In experiments on Ag2WO4 (phase not stated), the formation enthalpy is -1.37 eV/atom (298 K). We ran vdW-DF-cx on γ-Ag2WO4 [Fd-3m] and found that its E_form is -1.24 eV/atom.
Experiment gives B4C (R-3m) a formation enthalpy of -73.6 kJ/mol. When B4C [Cm] is calculated with SCAN, the E_form is -0.13 eV/atom.
When TiBe12 [I4/mmm] is calculated with DFT (LDA), the E_form is -0.14 eV/atom.
Experimentally, Fe2P (P-62m) has a formation enthalpy of -161 kJ/mol (298 K). When Fe2P [P-62m] is calculated with DFT-HSE06, the E_form is -0.26 eV/atom.
In experiments on Be2C (Fm-3m), the formation enthalpy is -27.06 kcal/mol (298 K). We ran DFT-HSE06 on Be2C [Fm-3m] and found that its E_form is -0.30 eV/atom.
In the lab, V2O3 (R-3c) shows a formation enthalpy of -1228 kJ/mol (298 K). We ran revPBE on corundum-type V2O3 and found that its E_form is -2.12 eV/atom.
When ZnSb (Pbca) is measured, the formation enthalpy is -3.5 kcal/mol (298 K). When CdSb-type ZnSb is calculated with r2SCAN0, the E_form is -0.15 eV/atom.
Experiment gives PtAs2 (Pa-3) a formation enthalpy of -0.6071 eV/atom (powder, 298 K, torsion effusion decomposition pressures). When PtAs2 [Pa-3] is calculated with PBE+D3, the E_form is -0.53 eV/atom.
When K2Mo3O10 [C2/c] is calculated with PBE0, the E_form is -2.05 eV/atom.
Experimentally, K2B4O7 (phase not stated) has a formation enthalpy of -796.9 kcal/mol, or -2.658 eV/atom (polycrystal, 298 K, solution calorimetry). When K2B4O7 [P-1] is calculated with rVV10, the E_form is -2.51 eV/atom.
When BiNbO4 [Pnna] is calculated with HSE06, corrected for spin-orbit coupling, the E_form is -2.07 eV/atom.
When Cr3C2 (Pnma) is measured, the formation enthalpy is -92.1 kJ/mol (298 K). We ran PET-OMat (a learned potential that was trained on PBE), at its own relaxed structure and not DFT's on orthorhombic Cr3C2 and found that its E_form is -0.12 eV/atom.
We ran DFT-r2SCAN on CsCl-type CsAu [Pm-3m] and found that its E_form is -0.37 eV/atom.
When cubic BAs is calculated with vdW-DF3-opt2, the E_form is -0.03 eV/atom.
In experiments on Ti2Ga (P63/mmc), the formation enthalpy is -117 kJ/mol, or -0.4042 eV/atom (powder, 298 K, direct synthesis calorimetry). We ran DFT (LDA) on Ti2Ga [P63/mmc] and found that its E_form is -0.45 eV/atom.
We ran BLYP on CsDyZnTe3 [Cmcm] and found that its E_form is -1.18 eV/atom.
As measured, CoO (Fm-3m) has a formation enthalpy of -239.3 kJ/mol (cubic, 298 K). When rock-salt CoO [Fm-3m] is calculated with B3LYP, the E_form is -1.43 eV/atom.
We ran revPBE+D3 on GaMo4S8 [F-43m] and found that its E_form is -0.86 eV/atom.
When Sr3Cr2O8 [R-3m] is calculated with r2SCAN0, the E_form is -2.55 eV/atom.
As measured, BeSO4 (I-4) has a formation enthalpy of -286 kcal/mol (298 K). When BeSO4 [I-4] is calculated with optB88-vdW, the E_form is -1.95 eV/atom.
We ran DFT-PBEsol on Fe2P-type Pt2Ge [P-62m] and found that its E_form is -0.38 eV/atom.
When Na2Ga2GeS6 [Fdd2] is calculated with OFR2, the E_form is -0.87 eV/atom.
Experimentally, ScPt3 (Pm-3m) has a formation enthalpy of -380 kJ/mol. When Cu3Au-type ScPt3 is calculated with DFT-r2SCAN, the E_form is -1.12 eV/atom.
When nine-layer rhombohedral BaRuO3 is calculated with DFT-PBE, the E_form is -1.81 eV/atom.
When Mn4Nb2O9 [P-3c1] is calculated with r2SCAN+rVV10, the E_form is -2.48 eV/atom.
When LuIr2 [Fd-3m] (on the r2SCAN structure) is calculated with RPA, the E_form is -0.75 eV/atom.
When B11 ZrAg is calculated with DFT-r2SCAN, the E_form is -0.12 eV/atom.
In the lab, La3Ni (Pnma) shows a formation enthalpy of -52.1 kJ/mol. When La3Ni [Pnma] is calculated with MACE-MPA-0 (a learned potential that was trained on PBE), at its own relaxed structure and not DFT's, the E_form is -0.20 eV/atom.
Experiment gives V5Ge3 (I4/mcm) a formation enthalpy of -331.8 kJ/mol (tetragonal, 298 K). We ran DFT-PBEsol on V5Ge3 [I4/mcm] and found that its E_form is -0.43 eV/atom.
When Ca2N [R-3m] is calculated with DFT-r2SCAN, the E_form is -0.90 eV/atom.
We ran rVV10 on Cs2TeI6 [Fm-3m] and found that its E_form is -0.84 eV/atom.
As measured, Ni2TiIn (Fm-3m) has a formation enthalpy of -114 kJ/mol (298 K, direct reaction calorimetry). We ran PET-OMATPES (a learned potential that was trained on r2SCAN), at its own relaxed structure and not DFT's on Ni2TiIn [Fm-3m] and found that its E_form is -0.36 eV/atom.